First-principles data

According to DFT (PBE), MnP-type nickel germanide (+1.5% equibiaxial strain in (001)) has a cell parameter a of 5.480 Å, a b-axis length of 3.536 Å, a length of lattice vector c of 5.748 Å, a volumetric mass density of 7.832 g/cm^3, an average nearest-neighbor distance of 2.365 Å and a d_min(Ni–first shell) of 2.365 Å. Experimentally, NiGe (Pnma) has a = 5.4, b = 3.45, c = 5.85 Å (powder, X-ray diffraction, on the paper's own axes).
According to DFT (r2SCAN), monoclinic TiSn3S4Se4 (C2/m) (+2% equibiaxial strain in (010)) has a cell parameter a of 12.98 Å, a b-axis length of 7.399 Å, a length of lattice vector c of 7.660 Å, a volumetric mass density of 4.647 g/cm^3, an average nearest-neighbor distance of 2.570 Å and a d_min(S–first shell) of 2.466 Å.
According to DFT (PBE), tetragonal Pt2Cu3Al5 (P4/mmm) (-0.75% equibiaxial strain in (001)) has a cell parameter a of 3.120 Å, a length of lattice vector c of 14.31 Å, a volumetric mass density of 8.536 g/cm^3, an average nearest-neighbor distance of 2.616 Å, a d_min(Pt–first shell) of 2.639 Å and a longest Pt–X distance (X = first-shell neighbor) of 3.120 Å.
According to DFT (PBE), cubic strontium titanate (-1% equibiaxial strain in (111)) has a cell parameter a of 3.923 Å, a volumetric mass density of 5.046 g/cm^3, an average nearest-neighbor distance of 2.121 Å, a d_min(Ti–first shell) of 1.962 Å, a longest Ti–X distance (X = first-shell neighbor) of 1.962 Å and a strain component in the direction normal to (111) of 0.628 %. In experiments on unstrained SrTiO3 (Pm-3m), the density is 5.123 g/cm³ (298 K). In experiments on unstrained SrTiO3 (cubic perovskite, Pm-3m), a = 3.904 Å.
At the DFT (PBE) level, monoclinic ordered Sc0.5In0.5N (C2/m) (+2.4% uniaxial strain parallel to [001]) shows a cell parameter a of 10.76 Å, a b-axis length of 3.249 Å, a length of lattice vector c of 5.775 Å, a volumetric mass density of 6.252 g/cm^3, an average nearest-neighbor distance of 2.277 Å and a d_min(Sc–first shell) of 2.245 Å.
At the DFT (r2SCAN) level, monoclinic Nb3WO8 (P2/m) (+1% equibiaxial strain in (001)) shows a cell parameter a of 5.009 Å, a b-axis length of 2.858 Å, a length of lattice vector c of 9.804 Å, a volumetric mass density of 6.987 g/cm^3, an average nearest-neighbor distance of 1.997 Å and a d_min(Nb–first shell) of 2.000 Å.
According to DFT (PBEsol), Ga2BAl3N6 (P31m) has a cell parameter a of 5.277 Å, a length of lattice vector c of 4.899 Å, a volumetric mass density of 4.430 g/cm^3, an average nearest-neighbor distance of 1.771 Å, a d_min(Ga–first shell) of 1.945 Å and a longest Ga–X distance (X = first-shell neighbor) of 1.978 Å.
According to DFT (PBE), triclinic ordered Hf0.25Zr0.75O2 (P1) has a cell parameter a of 5.179 Å, a b-axis length of 5.231 Å, a length of lattice vector c of 5.365 Å, a volumetric mass density of 6.723 g/cm^3 and an average nearest-neighbor distance of 2.091 Å.